{"compound": "InAl3STe5", "space_group": "Cm", "method": "optB88-vdW", "V/N [Å³/atom]": 31}
{"compound": "hexagonal YbPtAs", "space_group": "P-62m, No. 189", "system": "under 6 GPa", "method": "r2SCAN-L", "V/N [Å³/atom]": 18}
{"compound": "hexagonal Na2CO3", "space_group": "P6_3/mmc, No. 194", "system": "(0001) plane strained biaxially by -0.5%", "measured": "unstrained Na2CO3 (C2/m): volume 11.39 Å³/atom (110 K, diffraction)", "method": "DFT-r2SCAN", "V/N [Å³/atom]": 12}
{"compound": "CuGaSi2O6", "space_group": "R3", "system": "+1% biaxial strain in the (0001) plane", "method": "DFT-r2SCAN", "V/N [Å³/atom]": 9}